Computed values

KYS2 (space group R-3m, no. 166), +2% equibiaxial strain in (11-20) | DFT (r2SCAN) | cell length c 22.38 angstrom | density ρ 2.991 g cm⁻³ | mean nearest-neighbour distance 2.884 angstrom | distance from potassium to the closest atom in its first coordination shell 3.228 angstrom | longest K bond length in the first coordination shell 3.273 angstrom | strain perpendicular to the (11-20) plane -0.958 % [observed: unstrained KYS2 (R-3m): c = 21.884 Å (X-ray diffraction)]
Pd5Sn7 (space group I4mm, no. 107), uniaxial strain ∥ [100]: -3% | DFT (r2SCAN) | cell length c 6.692 angstrom | density ρ 9.018 g cm⁻³ | mean nearest-neighbour distance 2.672 angstrom | distance from palladium to the closest atom in its first coordination shell 2.564 angstrom | longest Pd bond length in the first coordination shell 3.202 angstrom | mean transverse strain ε_trans 1.143 %
CuYSe2 (space group P3m1, no. 156) | DFT (r2SCAN) (remark: doubtful: two programs disagree under PBEsol) | cell length c 7.002 angstrom
CaB2SiO6 (space group R-3, no. 148), +2% equibiaxial strain in (11-20) | DFT (r2SCAN) | cell length c 15.62 angstrom | density ρ 3.179 g cm⁻³ | mean nearest-neighbour distance 1.521 angstrom | distance from silicon to the closest atom in its first coordination shell 1.778 angstrom | longest Si bond length in the first coordination shell 1.823 angstrom | strain perpendicular to the (11-20) plane -0.974 %
ZnWN2 (space group P63/mmc, no. 194), -0.75% equibiaxial strain in (10-10) | DFT (r2SCAN) | cell length c 10.71 angstrom | density ρ 11.76 g cm⁻³ | mean nearest-neighbour distance 2.130 angstrom | distance from nitrogen to the closest atom in its first coordination shell 2.118 angstrom | longest N bond length in the first coordination shell 2.184 angstrom | strain perpendicular to the (10-10) plane 0.449 %
H2P2ZrO6 (space group P-3, no. 147) | r2SCAN+D3(BJ) (remark: doubtful) | cell length c 5.357 angstrom [observed: a = 5.418, c = 5.579 Å (X-ray powder diffraction)]
Cd3Al2O6 (space group I4/mmm, no. 139), at 6 GPa | hybrid DFT (HSE06) (remark: doubtful: two programs disagree under PBEsol) | cell length c 18.51 angstrom
Ba2Ga3Si (space group P6/mmm), -3% biaxial strain in the (11-20) plane | DFT (r2SCAN) | cell length c 4.977 angstrom | density ρ 5.349 g cm⁻³ | mean nearest-neighbour distance 2.785 angstrom | distance from barium to the closest atom in its first coordination shell 3.463 angstrom | longest Ba bond length in the first coordination shell 3.553 angstrom | strain perpendicular to the (11-20) plane 1.238 %
ScInAl2N4 (space group P-4m2), +2.4% biaxial strain in the (100) plane | DFT (r2SCAN) | cell length c 9.585 angstrom | density ρ 4.299 g cm⁻³ | mean nearest-neighbour distance 1.989 angstrom | distance from nitrogen to the closest atom in its first coordination shell 1.922 angstrom | longest N bond length in the first coordination shell 2.172 angstrom | strain perpendicular to the (100) plane -1.388 %
Cu2GaBTe4 (space group I-4), -0.5% uniaxial strain along [100] | DFT (r2SCAN) | cell length c 11.46 angstrom | density ρ 6.112 g cm⁻³ | mean nearest-neighbour distance 2.414 angstrom | distance from gallium to the closest atom in its first coordination shell 2.629 angstrom | longest Ga bond length in the first coordination shell 2.630 angstrom | mean transverse strain ε_trans 0.164 %
B2NP (space group I-42d, no. 122), uniaxial strain ∥ [100]: +1% | DFT (r2SCAN) | cell length c 8.107 angstrom | density ρ 3.195 g cm⁻³ | mean nearest-neighbour distance 1.717 angstrom | distance from boron to the closest atom in its first coordination shell 1.644 angstrom | longest B bond length in the first coordination shell 1.650 angstrom | mean transverse strain ε_trans -0.178 %
tetragonal SiS2, -0.8% equibiaxial strain in (100) | DFT (r2SCAN) | cell length c 8.625 angstrom | density ρ 2.320 g cm⁻³ | mean nearest-neighbour distance 2.133 angstrom | distance from silicon to the closest atom in its first coordination shell 2.132 angstrom | longest Si bond length in the first coordination shell 2.135 angstrom | strain perpendicular to the (100) plane 0.381 % [observed: unstrained SiS2 (I-42d): a = 5.42, c = 8.718 Å (diffraction); unstrained SiS2 (orthorhombic, Ibam): density 2.04 g/cm³]